We ran GGA-PBEsol on BaIn₂ (space group P4/nmm, tetragonal) (uniaxial [110] strain of -3%) and found that its mean atomic volume is 33 Å³ per atom.
When Ge₃Si₁₁ (space group Imm2, orthorhombic) (pressure: 1.5 GPa) is calculated with Tersoff (force field), the mean atomic volume is 20 Å³ per atom.
We ran PBE+D3(BJ) on HfSSe (space group P3m1) and found that its mean atomic volume is 23 Å³ per atom.
When Pb₄Sn₃Te₇ (space group C2/m, monoclinic) (uniaxial [100] strain of +3%) is calculated with MACE-MPA-0 (machine-learned potential), the mean atomic volume is 35 Å³ per atom.
We ran GFN1-xTB (tight binding) on Ti4NbN5 (space group C2/m) and found that its mean atomic volume is 9 Å³ per atom.
We ran rSCAN on tetragonal NbRu (pressure: 3 GPa) and found that its mean atomic volume is 16 Å³ per atom. Experimentally, NbRu (P4/mmm) at ambient pressure has a volume of 15.21 Å³/atom (diffraction).
We ran DFT-LDA on GeNi₄Si₃ (space group R3, rhombohedral) and found that its mean atomic volume is 11 Å³ per atom.
We ran MACE-MPA-0 (machine-learned potential) on CuZr (space group Cm, monoclinic) (uniaxial [100] strain of +2.4%) and found that its mean atomic volume is 18 Å³ per atom.